First-principles data

Ba(N3)2 [P21/m] / DFT (r2SCAN) / computed energy gap 4.26 eV
SnW3O9 [Cmcm] / DFT (r2SCAN) / computed energy gap 0.00 eV
Li2MnBeP2 [P4/nmm] / hybrid DFT (HSE06) / computed energy gap 1.40 eV
AcAl2Si2 [P4/nmm] / DFT (r2SCAN) / computed energy gap 0.00 eV
BaIBr [Pnma] / an optimally tuned hybrid with spin-orbit coupling / computed energy gap 5.41 eV [experiment: optical gap 5.3 eV (78 K)]
LaSbOSe2 [P2/c] / DD-r²SCANH with spin-orbit coupling / computed energy gap 1.14 eV [experiment: LaSbOSe2 (P4/nmm): band gap 1.0 eV (powder, diffuse reflectance)]
AgCuInGaSe4 [I-4] / hybrid DFT (HSE06) / computed energy gap 1.04 eV
SrHf4O9 [I-4] / DD-r²SCANH with spin-orbit coupling / computed energy gap 6.63 eV
TlCuThTe3 [Cmcm] / hybrid DFT (HSE06) / computed energy gap 1.59 eV
V2Pb15S3 [P-3m1] / DFT-PBEsol / computed energy gap 0.00 eV
PbNiO3 [R3c] / hybrid DFT (HSE06) / computed energy gap 1.20 eV
GdHf2O5F [Imm2] / DFT (r2SCAN) / computed energy gap 4.65 eV